{"compound": "cubic CdPb3S4", "space_group": "P-43m", "method": "AM05", "volume [Å³ per atom]": 33.2}
{"compound": "beta-SSn", "space_group": "Cmcm", "method": "PBEsol", "volume [Å³ per atom]": 23.0, "observed": "SSn (Pnma): volume 24.31 Å³/atom (diffraction)"}
{"compound": "triclinic C16H2Br2F10N4", "space_group": "P-1", "method": "r2SCAN+D4", "volume [Å³ per atom]": 12.2, "observed": "volume 12.45 Å³/atom (100 K, diffraction)"}
{"compound": "orthorhombic Al3Cu2HfNiSc2", "space_group": "Amm2", "system": "(001) biaxial strain, ε = +3.6%", "method": "PET-OMat-S (machine-learned potential)", "volume [Å³ per atom]": 17.0}
{"compound": "tetragonal S4V5", "space_group": "I4/m", "system": "(100) biaxial strain, ε = +1.2%", "method": "PBEsol", "volume [Å³ per atom]": 13.9, "observed": "unstrained S4V5 (I4/m): volume 14.47 Å³/atom (diffraction)"}
{"compound": "NaNCO", "space_group": "R3m", "system": "+1.2% biaxial strain in the (0001) plane", "method": "LDA", "volume [Å³ per atom]": 13.1, "observed": "unstrained NaNCO (R3m): volume 13.93 Å³/atom (diffraction)"}
{"compound": "C2SiTi3 MAX phase", "system": "at a pressure of 3 GPa", "method": "PBEsol", "volume [Å³ per atom]": 11.6, "observed": "C2SiTi3 (P63/mmc) at ambient pressure: volume 12.06 Å³/atom (diffraction)"}
{"compound": "monoclinic Ba2Cu2La2S3Se3", "space_group": "Pm", "system": "(001) biaxial strain, ε = +3%", "method": "HSE06", "volume [Å³ per atom]": 29.0}
{"compound": "TiNbCo5Al", "space_group": "Pmm2", "method": "PBEsol", "volume [Å³ per atom]": 11.8}
{"compound": "cubic AuO6ScSr2", "space_group": "Fm-3m", "method": "r²SCAN", "volume [Å³ per atom]": 13.0}
{"compound": "trigonal O9Pb3TaTi2", "space_group": "P-3m1", "method": "MACE-MPA-0 (machine-learned potential)", "volume [Å³ per atom]": 13.0}
{"compound": "tetragonal V4W", "space_group": "I4/m", "method": "PET-OMat-S (machine-learned potential)", "volume [Å³ per atom]": 14.0}
{"compound": "Hf5S2Se6Te2", "space_group": "P3m1", "system": "-1.2% biaxial strain in the (0001) plane", "method": "r2SCAN+D3(BJ)", "volume [Å³ per atom]": 25.1}
{"compound": "orthorhombic CdCsLaS3", "space_group": "Cmcm", "method": "PET-MAD-S 1.6+D3(BJ) (machine-learned potential)", "volume [Å³ per atom]": 30.5}
{"compound": "TaTiCo3Cu", "space_group": "R3m", "method": "r²SCAN", "remark": "doubtful: the cells may be in different spin or electronic states, so their differences needn't come from the stated change", "volume [Å³ per atom]": 12.4}
{"compound": "monoclinic SSe3Sr6Te2", "space_group": "C2/m", "method": "r²SCAN", "volume [Å³ per atom]": 32.7}
{"compound": "cubic CoCrMn2", "space_group": "Fm-3m", "method": "r²SCAN", "remark": "doubtful: the run may have ended in a false, metastable or unconverged electronic or spin state", "volume [Å³ per atom]": 13.2}
{"compound": "orthorhombic Fe2Ni5Pd", "space_group": "Pmmm", "method": "SevenNet-0 (machine-learned potential)", "volume [Å³ per atom]": 11.6}
{"compound": "monoclinic C6H4N2O", "space_group": "P21/c", "system": "at a pressure of 0.5 GPa", "method": "rVV10", "volume [Å³ per atom]": 9.8, "observed": "C6H4N2O (P21/c) at ambient pressure: volume 10.66 Å³/atom (295 K, diffraction)"}
{"compound": "rhombohedral CdHgSTe", "space_group": "R3m", "system": "(0001) biaxial strain, ε = -1%", "method": "Stillinger-Weber (force field)", "volume [Å³ per atom]": 28.8}
{"compound": "trigonal Hg5STe5Zn", "space_group": "P3m1", "method": "r2SCAN+SOC", "volume [Å³ per atom]": 32.4}
{"compound": "trigonal F6GeLiRb", "space_group": "P312", "method": "PBEsol", "volume [Å³ per atom]": 15.5}
{"compound": "TaNb3S8", "space_group": "Imm2", "method": "rev-vdW-DF2", "volume [Å³ per atom]": 18.9}
{"compound": "tetragonal AlCrF6", "space_group": "P4/mmm", "system": "parallel spins", "method": "WC", "volume [Å³ per atom]": 12.8}
{"compound": "tetragonal Al5MgSc4", "space_group": "P4/mmm", "method": "r²SCAN", "volume [Å³ per atom]": 19.1}
{"compound": "cubic NdO6RuSr2", "space_group": "Fm-3m", "method": "SOGGA11", "remark": "doubtful", "volume [Å³ per atom]": 14.2}
{"compound": "As4SO7", "space_group": "P-1", "system": "at 6 GPa", "method": "r2SCAN+D3(BJ)", "volume [Å³ per atom]": 13.3}
{"compound": "monoclinic CdNa6Sn2", "space_group": "C2/m", "system": "at a pressure of 4 GPa", "method": "PET-OMat-S (machine-learned potential)", "volume [Å³ per atom]": 24.9}
{"compound": "tetragonal GeIr4La2Si3", "space_group": "P-4m2", "method": "PBEsol", "volume [Å³ per atom]": 17.5}
{"compound": "monoclinic C10H16N2O3Se4", "space_group": "C2/c", "method": "r2SCAN+D3(BJ)", "volume [Å³ per atom]": 11.1}
{"compound": "C10H4Br2N4S4", "space_group": "P21/c", "system": "at 1 GPa", "method": "rVV10", "volume [Å³ per atom]": 14.1, "observed": "C10H4Br2N4S4 (P21/c) at ambient pressure: volume 15.41 Å³/atom (296 K, diffraction)"}
{"compound": "hexagonal Cd15Pt", "space_group": "P-6m2", "method": "r2SCAN+SOC", "volume [Å³ per atom]": 20.4}